* GaInS₆Sc₂ (space group R3): vdW-DF-cx bulk modulus B0 84 GPa
* beta-LiPb (space group Pm-3m): PET-MAD-S 1.6 (machine-learned potential) bulk modulus B0 36 GPa
* InN₄Sc₂Y (space group Cmme): PET-OMAD-S (machine-learned potential) bulk modulus B0 180 GPa
* AsIn₃P₂ (space group C222): GFN1-xTB (tight binding) bulk modulus B0 62 GPa
* B₂MnTa (space group Amm2): PET-OMat-S (machine-learned potential) bulk modulus B0 248 GPa
* Al₂AsSb (space group P-4m2): WC bulk modulus B0 62 GPa
* CGeSnTi (space group Pmm2): MACE-MPA-0 (machine-learned potential) (remark: doubtful: it relaxed to a cell whose proportions differ from the given one's by over 8%) bulk modulus B0 68 GPa
* CoFe₂Pt (space group Pmmm): EAM (force field) bulk modulus B0 170 GPa
* SeZn: PBE+D3 bulk modulus B0 64 GPa; vs measured: bulk modulus 64.9 GPa (polycrystal, ultrasonic pulse-echo overlap)
* Cs3RbClI3 (space group R-3m): DFT (PBEsol) bulk modulus B0 14 GPa
* B6Sb (space group R-3m): MACE-MPA-0 (machine-learned potential) bulk modulus B0 172 GPa
* O₃Sc₂ (space group P-3m1): PET-OMat-S+D3(BJ) (machine-learned potential) bulk modulus B0 178 GPa; vs measured: O3Sc2 (Ia-3): bulk modulus 154 GPa
* Fe2PtNi5 (space group Pmmm): PET-OMat-S (machine-learned potential) bulk modulus B0 173 GPa
* Ca2OsH6 (space group Fm-3m): DFT (PBEsol) bulk modulus B0 63 GPa
* Ag₂Ni (space group Immm): PET-OMat-S (machine-learned potential) bulk modulus B0 114 GPa
* AlGaIn₅N₇ (space group R3m): MACE-MPA-0 (machine-learned potential) bulk modulus B0 124 GPa
* AlIn₄N₃P₂ (space group R3m): PET-OMat-S (machine-learned potential) bulk modulus B0 88 GPa
* CoCu (space group Pmmn): PET-OMat-S (machine-learned potential) bulk modulus B0 166 GPa
* NbSb₂Ta (space group Imm2): PET-OMAD-S (machine-learned potential) bulk modulus B0 140 GPa
* Ti3WGe3Si5 (space group P2): PET-OMAD-S (machine-learned potential) bulk modulus B0 148 GPa
* Ge₃Se₂SnTe₂ (space group C2/m): MACE-MPA-0 (machine-learned potential) bulk modulus B0 49 GPa
* In₄PSb₃ (space group P-4m2): DFT (PBEsol) bulk modulus B0 47 GPa
* AgReO4 (space group I41/a): DFT (PBE) bulk modulus B0 29 GPa; vs measured: bulk modulus 31 GPa
* rhombohedral graphite (C) (space group R-3m), started as C2/m: DFT-LDA bulk modulus B0 173 GPa; vs measured: C (diamond, Fd-3m): bulk modulus 443 GPa